When trigonal BaLaZn2Si2 [#164] (-2% biaxial strain in the (0001) plane) is calculated with PBEsol (remark: without LO-TO splitting), the maximum zone-center phonon frequency (no LO-TO splitting) is 332 cm⁻¹.
We ran PET-OMat-S (machine-learned potential) on tetragonal LaCo2SiAs [#107] and found that its ΔEf is -0.76 eV per atom.
We ran r2SCAN+D3(BJ) on monoclinic In6PSb3As2 [#5] and found that its ΔEf is -0.27 eV per atom.
We ran r²SCAN on YNi [Pm-3m] (on the lattice of YPt) and found that its calculated band gap is 0.00 eV.
When monoclinic Y2ZrZn3 [#12] is calculated with r2SCAN+SOC, the cell volume per atom is 21.1 Å3/atom.
When Cu2O [Pn-3m] (+2% biaxial strain in the (110) plane) is calculated with r²SCAN, the cell volume per atom is 12.8 Å3/atom. Experiment gives unstrained Cu2O (Pn-3m) a volume of 12.96 Å³/atom (diffraction).
When monoclinic Cu2GeS2Te [#8] is calculated with HSE06 (remark: doubtful), the calculated band gap is 1.21 eV.
When trigonal CaMg2As2O8 [#147] is calculated with r2SCAN+rVV10, the ΔEf is -2.32 eV per atom.
We ran r²SCAN on RbK2LaCl6 [R3] and found that its lattice parameter along the a axis is 7.835 angstrom, its calculated density is 2.372 g cm⁻³, its mean NN distance is 2.909 angstrom, its shortest Cl–neighbor distance in the first coordination shell is 2.805 angstrom and its maximum distance from Cl to its first-shell neighbors is 3.217 angstrom.
We ran GW (G₀W₀@HSE06) on tetragonal Cd2SSe [#115] (+3% biaxial strain in the (110) plane) and found that its calculated minimum direct energy gap is 1.820 eV.
When tetragonal Y2BiO2 [#139] is calculated with PBEsol+SOC, the average DOS within approximately ±0.2 eV of the Fermi level is 0.130 states/eV per atom.
We ran PBEsol on monoclinic HfTi4Mn [#12] (-2.4% biaxial strain in the (001) plane) and found that its cell volume per atom is 15.6 Å3/atom.
We ran r²SCAN on orthorhombic NiGe [Pnma] (+1.5% uniaxial strain along [010]) and found that its cell volume per atom is 13.3 Å3/atom. In the lab, unstrained NiGe (Pnma) shows a volume of 13.40 Å³/atom (diffraction).
When tetragonal SrAg2PbS4 [#121] is calculated with r²SCAN, the min. optical phonon freq. at Γ (imag. as negative) is 59.64 cm⁻¹.
When orthorhombic Mn2OsSi [#47] (on the lattice of Mn2FeSi) is calculated with PBEsol, the net spin moment is 0.53 μ_B/atom.
We ran mBJ on rhombohedral Hg2Zn3S5 [#160] and found that its electron effective mass m* is 0.22 m_e.